SrNi2In2 intermetallic (I4/mmm, No. 139) by HSEsol => atomic volume 20 Å3/atom
Au2AgCu2Sn intermetallic (P-4m2, No. 115) by DFT (PBEsol) => atomic volume 19 Å3/atom
Na3AuI2 (I4/mmm) by PET-MAD-S 1.6 (machine-learned potential) => atomic volume 31 Å3/atom
nickel disilicide (P4/mmm, No. 123) by OFR2 => atomic volume 13 Å3/atom [measured: NiSi2 (Fm-3m): volume = 13.17 Å³/atom (diffraction)]
SbO2At (Cmcm, No. 63), under biaxial strain of +2% in the (001) plane by optB88-vdW (remark: doubtful: it relaxed to a cell whose proportions differ from the given one's by over 8%) => atomic volume 25 Å3/atom
yttrium niobate (P2/c, No. 13) by DFT (PBEsol) => atomic volume 12 Å3/atom [measured: YNbO4 (C2/c): volume = 12.36 Å³/atom (diffraction)]
Pb3Sn3S2Se4 (P-3m1), +0.75% uniaxial strain along [1-100] by SG4 => atomic volume 26 Å3/atom
cesium lead fluoride (Cs2PbF6) (P-3m1, No. 164), P = 1.5 GPa by hybrid DFT (HSE06) => atomic volume 19 Å3/atom
TaNb2Au6 intermetallic (R-3m, No. 166), P = 2 GPa by hybrid DFT (HSE06) => atomic volume 17 Å3/atom
Cd3MgS2Te2 (P3m1, No. 156) by DFT (PBEsol) => atomic volume 29 Å3/atom
W2MoCr intermetallic (Fm-3m, No. 225) by DFT (r2SCAN) => atomic volume 15 Å3/atom
A15 Ta3Sb by PET-MAD-S 1.6 (machine-learned potential) => atomic volume 18 Å3/atom [measured: volume = 18.24 Å³/atom (diffraction)]